Computed values

We ran DFT (r2SCAN) on In2Pt9Zr in P4/mmm and found that its shortest Pt–In distance is 2.82 Å, its distance between nearest platinum atoms is 2.82 Å and its shortest Zr–Pt distance is 2.82 Å.
When C4HgMnN4S4 in I-4 is calculated with DFT (r2SCAN), the atomic volume is 20.3 A^3/atom.
We ran hybrid DFT (HSE06) on ZnV2O4 in P1 and found that its calculated Eg^dir is 2.63 eV.
When As4Co3La2Ni in P-4m2 is calculated with DFT (r2SCAN), the atomic volume is 16.8 A^3/atom.
When Pd2Zr in I4/mmm is calculated with DFT (r2SCAN), the real dielectric function ε1(633 nm) is 8.3 and the imaginary dielectric function ε2(633 nm) is 9.6.
We ran r2SCAN+rVV10 on C24H26Cr in P-1 and found that its average QTAIM charge of Cr is 1.20 e, its average QTAIM charge of C is -0.08 e and its average QTAIM charge of H is 0.03 e.
When RbSb in P2_1/c is calculated with r2SCAN+rVV10, the bulk modulus K is 16 GPa.
We ran r2SCAN+U on CoK2O2 in P2_1/c and found that its electron effective mass at 15° from the normal to the ab plane is 0.70 m0, its effective electron mass at 15° to the a direction is 0.76 m0 and its electron effective mass along [010] is 0.86 m0.
We ran DFT (r2SCAN) on Cu2GeMnS4 in Pmn2_1 and found that its Néel temperature is 9.6 K, its MFA critical temperature Tc is 24 K, its asymptotic Curie temperature is -31 K, its spin-wave bandwidth is 2.9 meV and its spin-wave velocity along the fastest direction is 2.1 km/s. Experimentally, it has a Néel temperature of 10 K (approximate).
When In5Se7Tl in P2_1/m is calculated with r2SCAN+rVV10, the atomic volume is 26.0 A^3/atom. In experiments on it, the volume is 25.80 Å³/atom (diffraction).
When LaSrZn4 in P6/mmm is calculated with DFT (r2SCAN), the intensity reflection coefficient at 450 nm is 54 %, the intensity reflection coefficient at 550 nm is 56 %, the intensity reflection coefficient at 633 nm is 57 % and the intensity reflection coefficient at 650 nm is 56 %.
We ran r2SCAN+SOC on Hg2MoO6Se in Pbcm and found that its SOC-induced valence-band spin splitting is 0.00 meV, its valence-band spin-splitting constant is 0.00 eV Å, its conduction-band spin splitting Δc is 0.00 meV and its spin-splitting coefficient αCB is 0.00 eV Å.
When ordered GeSe0.5S0.5 in P2_1/m is calculated with r2SCAN+rVV10, the principal EFG component Vzz at the Se site is -11.8 ×10²¹ V/m², the asymmetry parameter of the electric field gradient at Se is 0.33, the principal EFG component Vzz at the S site is -6.33 ×10²¹ V/m², the asymmetry parameter of the electric field gradient at S is 0.12, the modulus of the sulfur nuclear quadrupole coupling e²Qq/h is 10.6 MHz and the S NQR frequency ν_NQR (highest line) is 5.32 MHz.
We ran DFT (r2SCAN) on Ca3N6SnZr2 in C2/m and found that its principal EFG component Vzz at the Zr site is 2.31 ×10²¹ V/m², its asymmetry parameter of the electric field gradient at Zr is 0.07, its modulus of the zirconium nuclear quadrupole coupling e²Qq/h is 9.83 MHz, its Zr NQR frequency ν_NQR (highest line) is 2.95 MHz, its principal EFG component Vzz at the Sn site is -0.72 ×10²¹ V/m² and its asymmetry parameter of the electric field gradient at Sn is 0.31.
When Ni2PtY6 in Immm is calculated with DFT (r2SCAN), the atomic volume is 24.0 A^3/atom.
When S18Sb11 in P1 is calculated with r2SCAN+rVV10 (remark: metallic, and in good metals electrons carry most of the heat), the B/G is 1.59, the longitudinal wave speed cL is 2.78 km/s, the transverse wave speed cT is 1.62 km/s, the mean sound speed is 1.80 km/s, the characteristic Debye temperature Θ is 182 K and the minimum lattice thermal conductivity is 0.39 W m⁻¹ K⁻¹.
We ran DFT (r2SCAN) on IrSiZr4 in P4/mcc and found that its mean atoms-in-molecules (AIM) basin volume for Zr is 18.0 Å³, its mean atoms-in-molecules (AIM) basin volume for Ir is 24.8 Å³ and its mean atoms-in-molecules (AIM) basin volume for Si is 22.8 Å³.
We ran DFT (r2SCAN) on AlNiYb in P-62m and found that its Fermi-level density of states g(EF) in the presence of SOC is 1.69 per eV per atom.
We ran DFT (r2SCAN) on Al2Pt5Sr in Immm and found that its volume-specific absorption cross-section σ_abs/V of a small sphere in H₂O (400–700 nm) is 13 μm²/μm³ and its volume-specific absorption cross-section σ_abs/V of a small sphere in H₂O (700–1350 nm) is 5.5 μm²/μm³.
We ran r2SCAN+SOC on FLaSe in Pnma and found that its electronic band gap at the r2SCAN+SOC level is 3.33 eV. Experiment gives FLaSe (P4/nmm) a band gap of 2.2 eV.
We ran DFT (r2SCAN) on Ni5SiB in P4/mmm and found that its number of 3d electrons per nickel atom in filled states is 8.8, its Ni 3d-band center vs. EF (occupied states) is -2.06 eV, its number of 3p electrons per silicon atom in filled states is 3.0, its Si 3p-band center vs. EF (occupied states) is -4.94 eV, its number of 2p electrons per boron atom in filled states is 2.9 and its B 2p-band center vs. EF (occupied states) is -4.15 eV.
We ran DFT (r2SCAN) on VAgSb in P4/nmm and found that its number of 5p electrons per antimony atom in filled states is 3.5 and its Sb 5p-band center vs. EF (occupied states) is -3.57 eV.
We ran r2SCAN+rVV10 on Tl2SnTeSe5 in Cmc21 and found that its number of 5s electrons per tellurium atom in filled states is 1.9, its mean energy of the filled tellurium 5s states measured from the valence band edge is -12.02 eV, its number of 5p electrons per tellurium atom in filled states is 3.3, its number of 4p electrons per selenium atom in filled states is 4.4 and its mean energy of the filled selenium 4p states measured from the valence band edge is -2.71 eV.
We ran DFT (r2SCAN) on MgRhF5 in C2/c and found that its calculated electronic band gap is 1.75 eV.